## ZrAuAl2 [#123]
DFT (r2SCAN) results
electronic DOS in a window of about ±0.2 eV centered on the Fermi energy: 0.376 states/eV per atom
average vF: 6.488 10⁵ m/s
unscreened plasma energy averaged over polarisation directions: 5.209 eV
in-plane Drude plasma frequency: 5.018 eV
Drude plasma energy ħω_p along the c axis: 5.571 eV
bulk resistivity × MFP, directional mean: 13.02 10⁻¹⁶ Ω m²

## MgLaMn2Al [I-4m2]
DFT (r2SCAN) results
remark: doubtful: it relaxed to a cell whose proportions differ from the given one's by over 8%
electronic DOS in a window of about ±0.2 eV centered on the Fermi energy: 0.793 states/eV per atom
DOS spin polarization near EF: -12.08 %
arithmetic mean of the Voigt and Reuss shear moduli: 17.32 GPa
E_Hill: 46.42 GPa
single-crystal elastic constant C11: 55.25 GPa
single-crystal elastic constant C12: 45.92 GPa

## ZrZnSn2 [#123], fixed ZrZnAl2 cell
DFT (LDA) results
electronic DOS in a window of about ±0.2 eV centered on the Fermi energy: 0.459 states/eV per atom
average vF: 7.008 10⁵ m/s

## K2ZnSnSeTe3 [Cm]
optB88-vdW results
electronic DOS in a window of about ±0.2 eV centered on the Fermi energy: 0.121 states/eV per atom

## VAu3 [#123], fixed NbAu3 cell
WC results
electronic DOS in a window of about ±0.2 eV centered on the Fermi energy: 0.950 states/eV per atom
average vF: 3.580 10⁵ m/s

## Ca2La4CoNi3 [Cm], +2% biaxial strain in the (001) plane, other dimensions held
DFT (PBEsol) results
electronic DOS in a window of about ±0.2 eV centered on the Fermi energy: 0.867 states/eV per atom
strain energy per atom: 6.795 meV per atom
⟨σ∥⟩ (tension positive): 2.042 GPa

## HfTiMoZn [#99]
hybrid DFT (HSE06) results
electronic DOS in a window of about ±0.2 eV centered on the Fermi energy: 0.657 states/eV per atom
average vF: 4.130 10⁵ m/s

## ordered SrMg0.5Zn0.5 [#123], strained +3.38% in shear between [100] and [001]
DFT (PBEsol) results
electronic DOS in a window of about ±0.2 eV centered on the Fermi energy: 0.750 states/eV per atom
average vF: 4.228 10⁵ m/s
strain energy per atom: 2.765 meV per atom
shear component of the stress tensor: 0.802 GPa

## WFe3Si2 [#123], -0.75% [100] uniaxial strain
WC results
electronic DOS in a window of about ±0.2 eV centered on the Fermi energy: 0.558 states/eV per atom

## ReAlPb [#129]
WC results
electronic DOS in a window of about ±0.2 eV centered on the Fermi energy: 0.646 states/eV per atom

## tetragonal Heusler Rh2CoSb
WC results
electronic DOS in a window of about ±0.2 eV centered on the Fermi energy: 0.532 states/eV per atom
average vF: 3.782 10⁵ m/s
DOS spin polarization near EF: -25.03 %
largest atomic spin magnetic moment: 1.653 μ_B
lab value: ordered moment 2.24 μB (tetragonal D022 Heusler, single crystal, for Co, 10 K, single-crystal neutron diffraction)

## CaAuSi3 [#107], fixed CaCuSi3 cell
DFT (PBEsol) results
electronic DOS in a window of about ±0.2 eV centered on the Fermi energy: 0.239 states/eV per atom
unscreened plasma energy averaged over polarisation directions: 5.591 eV
in-plane Drude plasma frequency: 6.459 eV
bulk resistivity × MFP, directional mean: 15.37 10⁻¹⁶ Ω m²
ρ0λ within the basal plane: 11.90 10⁻¹⁶ Ω m²